Computed values

## ilmenite-type TiSnO3 in R-3
G0W0 with the Wannier-Mott model (from r²SCAN) results
remark: estimated for the indirect exciton, with the direct one at 2.79 eV, and with the binding by the Wannier-Mott model
calculated G0W0+BSE optical gap: 2.34 eV
expt.: band gap = 1.82 eV (powder, diffuse reflectance)

## Ca3PbS4 in Cmmm
G0W0 with the Wannier-Mott model (from r²SCAN) results
remark: estimated for the indirect exciton, with the direct one at 3.82 eV, and with the binding by the Wannier-Mott model
calculated G0W0+BSE optical gap: 3.73 eV

## Li12Mo6O23Se in P1
G0W0 with the Bethe-Salpeter equation (from r²SCAN) results
calculated G0W0+BSE optical gap: 2.96 eV
lowest direct exciton energy (G0W0+BSE): 3.00 eV
calculated excitonic binding energy entering the optical bandgap: 2.66 eV

## Mg4Te3Se in No. 115
G0W0 with the Wannier-Mott model (from r²SCAN) results
remark: with the binding by the Wannier-Mott model
calculated G0W0+BSE optical gap: 3.84 eV
lowest direct exciton energy (G0W0+BSE): 3.84 eV

## NdNa5O4 in No. 71
G0W0 with the Bethe-Salpeter equation (from r²SCAN) results
remark: 4f levels left out
calculated G0W0+BSE optical gap: 3.75 eV
lowest direct exciton energy (G0W0+BSE): 3.78 eV
calculated excitonic binding energy entering the optical bandgap: 0.52 eV

## Ca3Cd2O5 in C2/m
G0W0 with the Bethe-Salpeter equation (from r²SCAN) results
remark: estimated for the indirect exciton, with the direct one at 3.75 eV
calculated G0W0+BSE optical gap: 3.21 eV

## Ca7CdO8 in P4/mmm
G0W0 with the Bethe-Salpeter equation (from r²SCAN) results
calculated G0W0+BSE optical gap: 3.85 eV
calculated excitonic binding energy entering the optical bandgap: 0.31 eV

## Ga2MgSiP4 in No. 121
G0W0 with the Wannier-Mott model (from r²SCAN) results
remark: with the binding by the Wannier-Mott model
calculated G0W0+BSE optical gap: 2.37 eV
lowest direct exciton energy (G0W0+BSE): 2.37 eV